Computed values

| compound | symmetry | functional | result | experiment |
|---|---|---|---|---|
| TlBiTe2 | R-3m | r2SCAN meta-GGA | unit-cell parameter a 4.555 angstrom; lattice constant c 23.824 angstrom | a = 4.526, c = 23.12 Å (X-ray diffraction) |
| Bi2Mo2O9 | P21/c | optB88-vdW | unit-cell parameter a 11.923 angstrom; lattice parameter b 10.874 angstrom; lattice constant c 16.900 angstrom; lattice angle β 134.66 ° | - |
| bixbyite In2O3 | - | r2SCAN0 | unit-cell parameter a 10.075 angstrom | a = 10.117 Å (cubic bixbyite) |
| monoclinic KLuW2O8 | - | r2SCANh | unit-cell parameter a 10.608 angstrom; lattice parameter b 10.232 angstrom; lattice constant c 7.475 angstrom; lattice angle β 130.85 ° | a = 10.576, b = 10.214, c = 7.487 Å (single crystal, single-crystal X-ray diffraction, on the paper's own axes) |